Computed values

We ran DFT-r2SCAN on the (0001) surface of HfTa3C2 (space group P-3m1) and found that its surface energy γ is 2.73 J/m².
When the (100) face of yttrium gallium oxide (Y3GaO) (space group #62) is calculated with DFT-r2SCAN, the r2SCAN E_ads(H2, molecular) is -0.17 eV.
When Lu2WO6 (space group P2/c) is calculated with r2SCAN+rVV10, the density ρ is 9.85 g/cc, the ΔE vs. competing phases is -59 meV per atom and the atomisation energy per atom is 7.19 eV per atom.
When thorium-site niobium in thorium selenide (Th2Se5) (space group #60) is calculated with r2SCAN, against HSE06's band edges, the donor CTL below the CB minimum is 1.31 eV, the acceptor ionization energy is 0.40 eV and the trap depth of the deepest defect level, relative to the nearest band edge is 0.40 eV.
When niobium nickel boride (Nb4NiB) (space group #124) is calculated with DFT-r2SCAN, the heat of formation is -0.33 eV per atom.
We ran DFT-r2SCAN on the Mo-Al compound Mo4Al (space group #87) and found that its total magnetic moment per atom is 0.00 μ_B/atom.
We ran DFT-r2SCAN on Nb2NiP (space group P21/m) and found that its bulk modulus is 226 GPa.
When alpha-germanium selenide is calculated with r2SCAN+D4, the cell volume per atom is 23.9 Å3/atom. Experiment gives it a volume of 22.57 Å³/atom (diffraction).